FePtNi in I4mm, +1.6% (110) biaxial strain | DFT-r2SCAN | average volume per atom: 12.9 Å3/atom
Sr2Cu2Zn in Immm | DFT-PBEsol | average volume per atom: 23.6 Å3/atom
V2Pd5Pt in I4/mmm | DFT-r2SCAN | average volume per atom: 14.6 Å3/atom
AuSn in I4/mmm | DFT-PBEsol | average volume per atom: 22.5 Å3/atom; vs expt.: AuSn (P63/mmc): volume 22.35 Å³/atom (diffraction)
CdSiN2 in I-42d | DFT-PBEsol | average volume per atom: 11.8 Å3/atom
ScW2B4 in Immm | BEEF-vdW | average volume per atom: 10.1 Å3/atom
ZrNiGe in P4/nmm | OFR2 | average volume per atom: 15.6 Å3/atom
RbBrF2 in P6_3/mmc, +1% (0001) biaxial strain | SevenNet-0 (machine-learned potential) | average volume per atom: 28.5 Å3/atom
NbAlN2 in P3m1 | MS-PBEl | average volume per atom: 12.0 Å3/atom
Sc6AlGaN2 in Fm-3m | DFT-r2SCAN | average volume per atom: 16.9 Å3/atom
ordered Cd0.5Zn0.5Se0.25Te0.75 in P3m1 | HSE03 | average volume per atom: 30.7 Å3/atom
ordered Al0.75In0.25As in P-43m, 1.5 GPa | GFN1-xTB (tight binding) | average volume per atom: 22.1 Å3/atom
Ag10PtAu in Fmmm, +3% (100) biaxial strain | DFT-r2SCAN | average volume per atom: 17.7 Å3/atom
L12 MnNi3 in Pm-3m, -2% uniaxial strain along [110] | MEAM (force field) | average volume per atom: 11.2 Å3/atom; vs expt.: unstrained MnNi3 (Pm-3m): volume 11.60 Å³/atom (diffraction)
Hf2ZrC2 in R-3m | DFT-PBEsol | average volume per atom: 14.8 Å3/atom
RbKO in R-3m | DFT-HSE06 | average volume per atom: 24.1 Å3/atom